Simulation summary

We ran r2SCAN+D4 on SBrF₈As in P1, No. 1 and found that its ΔHf is -1.88 eV per atom.
We ran r2SCAN+rVV10 on HgAgSCl in P2/m, No. 10 and found that its magnetic moment is 0.00 μB per atom.
We ran r²SCAN on OsErSi in Cmcm, No. 63 and found that its ΔHf is -0.70 eV per atom.
When Mn₇O₆F₂ in P2/m, No. 10 is calculated with r2SCAN+U, the cell volume per atom is 13.5 Å3/atom.
We ran r²SCAN on RuOF3 in Immm and found that its maximum atomic magnetic moment μ_max is 1.19 μ_B, its magnetization is 0.00 T and its min(E_non-FM) − EFM is -235 meV per magnetic atom.
When Sr₂NaIO₆ in P2₁/c, No. 14 is calculated with r²SCAN, the ρ_calc is 5.17 g/cm3, the formation energy ΔEcp relative to the most competing phases is -57 meV atom⁻¹ and the cohesive energy per atom is 4.30 eV per atom.
We ran r²SCAN on Au₂SrO₄ in I4₁/a, No. 88 and found that its bulk modulus B0 is 109 GPa.
When Pa₂MgBa₃O₉ in Cm, No. 8 is calculated with r²SCAN, the cell volume per atom is 16.0 Å3/atom.
We ran r²SCAN on NaB₂AsO₆ in R-3, No. 148 and found that its ΔHf is -2.08 eV per atom.
We ran diffusion Monte Carlo on cohesion (with LDA's fixed nodes, against r2SCAN) on Be₅MgP₄ in P2₁/c, No. 14 and found that its DMC correction to the cohesive energy is -0.28 eV per atom.
We ran r2SCAN+rVV10 on elpasolite LaLiCs₂Cl₆ in Fm-3m, No. 225 and found that its bulk modulus B0 is 25 GPa.
When InBi₂Se₄Cl in C2/m, No. 12 is calculated with HSE06, the computed direct band gap is 1.96 eV.
When TaFr₂OF₅ in Cm, No. 8 is calculated with r2SCAN+rVV10, the magnetic moment is 0.00 μB per atom.
Experiment gives CdYCsSe3 (Cmcm) a volume of 30.91 Å³/atom (153 K, diffraction). When CdYCsSe₃ in Cmcm, No. 63 is calculated with r2SCAN+rVV10, the cell volume per atom is 31.1 Å3/atom.
We ran PBE on CsGeF₅ in P-62c, No. 190 and found that its computed direct band gap is 5.66 eV.
When CuLi₅S₃ in Imm2, No. 44 is calculated with r²SCAN, the ΔHf is -1.28 eV per atom.
When AgRbS in Cmcm, No. 63 is calculated with PBE, the magnetic moment is 0.00 μB per atom.
We ran HSE06 on LuOF in R-3m, No. 166 and found that its computed band gap is 7.01 eV.
When Sr2ScOsO6 in Cmc21 is calculated with r²SCAN, the cell volume per atom is 12.8 Å3/atom.
When Fe₂MnLiO₄ in P1, No. 1 (element: Fe) is calculated with PBEsol+U+V, the mean Hubbard parameter U from linear-response calculations is 6.20 eV, the metal–ligand Hubbard ⟨V⟩ (LR) is 0.80 eV and the fraction of d character at the top of the valence band in PBEsol+U+V is 35 %.
When BaSi₂S₅ in Fd-3m, No. 227 is calculated with r²SCAN, the ρ_calc is 2.89 g/cm3, the formation energy ΔEcp relative to the most competing phases is -25 meV atom⁻¹ and the cohesive energy per atom is 4.55 eV per atom.
When GaLiRb₂F₆ in Fm-3m, No. 225 is calculated with PBE, the ρ_calc is 4.15 g/cm3, the formation energy ΔEcp relative to the most competing phases is 15 meV atom⁻¹ and the cohesive energy per atom is 4.08 eV per atom.
When FeCuRb₂Cl₆ in I4/mmm, No. 139 is calculated with r2SCANh, the cell volume per atom is 24.0 Å3/atom.
Experiment gives Sb4O6 (senarmontite, cubic, Fd-3m) a formation enthalpy of -336.8 kcal/mol. We ran r2SCAN+rVV10 on Sb₂O₃ in I4₁cd, No. 110 and found that its ΔHf is -1.33 eV per atom.
We ran r2SCAN+rVV10 on CaCsCl₃ in R-3c, No. 167 and found that its cell volume per atom is 30.9 Å3/atom.
When SnCuLu in P6₃mc, No. 186 is calculated with PBE, the ρ_calc is 9.48 g/cm3, the formation energy ΔEcp relative to the most competing phases is -88 meV atom⁻¹, the cohesive energy per atom is 4.16 eV per atom and the density of states at the Fermi level is 0.15 per eV per atom.
We ran r²SCAN on Co₄FeMnTi₂ in P4/mmm, No. 123 and found that its maximum atomic magnetic moment μ_max is 3.43 μ_B, its magnetization is 1.24 T, its unsigned degree of spin polarisation at EF is 53 % and its min(E_non-FM) − EFM is 118 meV per magnetic atom.
When MgGeO2(OH)2 in P21/c is calculated with r2SCAN+rVV10, the modulus of elasticity in shear is 116 GPa and the E is 285 GPa.
When Sc₄S₇O₂₃ in P1, No. 1 is calculated with G0W0 from r2SCAN, the computed minimum direct gap minus fundamental gap from G0W0, excluding exciton binding is 0.01 eV.
We ran PBEsol on Ga₂Rh₃Sr in P6/mmm, No. 191 and found that its cell volume per atom is 17.3 Å3/atom.
When PdCu₂F₆ in P2₁/c, No. 14 is calculated with r²SCAN, the max. AM spin splitting is 0.21 eV, the average altermagnetic (AM) splitting of opposite-spin bands is 0.045 eV and the stabilization energy of the best altermagnetic state over the best non-altermagnetic state is 0.0 meV per magnetic atom.
We ran r²SCAN on WVNaO₆ in P-3, No. 147 and found that its computed band gap is 3.31 eV.